{"formula": "Fe4La3Si4", "sg": "I-43m, No. 217", "xc": "DFT (r2SCAN)", "volume [Å3/atom]": 19}
{"formula": "Sn3Pd2Mg4", "sg": "C2/m, No. 12", "xc": "DFT (r2SCAN)", "volume [Å3/atom]": 21}
{"formula": "HgOsCl6", "sg": "C2/c", "xc": "r2SCAN+rVV10", "volume [Å3/atom]": 26}
{"formula": "CsHgNO3Cl2", "sg": "P63/mmc, No. 194", "xc": "DFT (r2SCAN)", "volume [Å3/atom]": 22}
{"formula": "Zn5Pd6Mg", "sg": "Cmmm, No. 65", "xc": "DFT (r2SCAN)", "volume [Å3/atom]": 14}
{"formula": "CaYRh2", "sg": "P4/mmm", "xc": "DFT (r2SCAN)", "volume [Å3/atom]": 20}
{"formula": "SnCrO4", "sg": "P21/c, No. 14", "xc": "r2SCAN+U", "volume [Å3/atom]": 11}
{"formula": "MnPd3", "sg": "Fm-3m", "xc": "DFT (r2SCAN)", "volume [Å3/atom]": 15, "measured": "MnPd3 (I4/mmm): volume = 14.83 Å³/atom (diffraction)"}
{"formula": "Ru2LaSi2N", "sg": "I4/mmm, No. 139", "xc": "DFT (r2SCAN)", "volume [Å3/atom]": 16}
{"formula": "AuAgS3", "sg": "P21/c, No. 14", "xc": "DFT (r2SCAN)", "volume [Å3/atom]": 23}
{"formula": "C26H14Cl2N2O4", "sg": "P-1, No. 2", "xc": "r2SCAN+rVV10", "volume [Å3/atom]": 10, "measured": "volume = 11.18 Å³/atom (296 K, diffraction)"}
{"formula": "PrLa2K3O6", "sg": "C2/m, No. 12", "xc": "DFT (r2SCAN)", "volume [Å3/atom]": 18}
{"formula": "InCu2Y2", "sg": "P4/mbm, No. 127", "xc": "DFT (r2SCAN)", "volume [Å3/atom]": 21}
{"formula": "Nb3SnSe6", "sg": "P63/mcm, No. 193", "xc": "DFT (r2SCAN)", "volume [Å3/atom]": 24}
{"formula": "AuSmBaTe3", "sg": "Cmcm, No. 63", "xc": "r2SCAN+rVV10", "volume [Å3/atom]": 32}
{"formula": "MnCeLi2S4", "sg": "Imma, No. 74", "xc": "DFT (r2SCAN)", "volume [Å3/atom]": 19}
{"formula": "C13H9IN2O2", "sg": "P-1, No. 2", "xc": "r2SCAN+rVV10", "volume [Å3/atom]": 11}
{"formula": "Mg2FeTa2O8", "sg": "C2/c", "xc": "r2SCAN+U", "volume [Å3/atom]": 11}
{"formula": "Fe2NaBr8", "sg": "P-1, No. 2", "xc": "r2SCAN+U+rVV10", "volume [Å3/atom]": 32}
{"formula": "ordered Hf0.5Zr4.5In", "sg": "P4/mmm, No. 123", "xc": "DFT (r2SCAN)", "volume [Å3/atom]": 23}
{"formula": "ZrBaS3", "sg": "Pm-3m, No. 221", "xc": "r2SCAN+rVV10", "volume [Å3/atom]": 25}
{"formula": "BaLaTi2O5", "sg": "P4/mmm", "xc": "r2SCAN+U", "volume [Å3/atom]": 14}
{"formula": "SnPb2CaSe4", "sg": "P2/m, No. 10", "xc": "r2SCAN+rVV10", "volume [Å3/atom]": 28}
{"formula": "Mg30FeSnO32", "sg": "P4/mmm", "xc": "r2SCAN+U", "volume [Å3/atom]": 10}
{"formula": "SiAsCl", "sg": "R3m", "xc": "r2SCAN+rVV10", "volume [Å3/atom]": 25}
{"formula": "Sc4CoRh2Au", "sg": "R-3m", "xc": "DFT (r2SCAN)", "volume [Å3/atom]": 17}
{"formula": "Ga3CuZr2", "sg": "Fmmm, No. 69", "xc": "DFT (r2SCAN)", "volume [Å3/atom]": 17}
{"formula": "SnIn4Co2Hf4", "sg": "P2/m, No. 10", "xc": "DFT (r2SCAN)", "volume [Å3/atom]": 20}
{"formula": "RuMg7Y3", "sg": "P63/mmc, No. 194", "xc": "DFT (r2SCAN)", "volume [Å3/atom]": 25}
{"formula": "Na2ZnCl2F2", "sg": "C2/m", "xc": "DFT (r2SCAN)", "volume [Å3/atom]": 17}
{"formula": "Sn3K2I8", "sg": "C2/m, No. 12", "xc": "r2SCAN+rVV10", "volume [Å3/atom]": 45}
{"formula": "SnPdP", "sg": "P21/c, No. 14", "xc": "DFT (r2SCAN)", "volume [Å3/atom]": 19}